In₂ZnN (indium zinc nitride) (space group Cmcm), +3% uniaxial strain along [100], other dimensions held / MACE-MPA-0 (machine-learned potential) / energy difference ΔE with respect to the unstrained lattice 4.286 meV per atom / uniaxial tensile stress (negative in compression) 2.466 GPa
Ru2B3 (space group P63/mmc), at 15 GPa / PET-MAD-S 1.6 (machine-learned potential) / volume 9.0 Å^3/atom [lab value: Ru2B3 (P63/mmc) at ambient pressure: volume 9.36 Å³/atom (diffraction)]
Nb3Ru4In (space group R-3m) / r²SCAN+D3(BJ)-ATM / E_f -0.30 eV/atom
thallium arsenic selenide (Tl₃AsSe₃) (space group R3m), +2.25% uniaxial strain along [1-100] / rev-vdW-DF2 / volume 30.1 Å^3/atom [lab value: unstrained Tl3AsSe3 (R3m): volume 28.50 Å³/atom (diffraction)]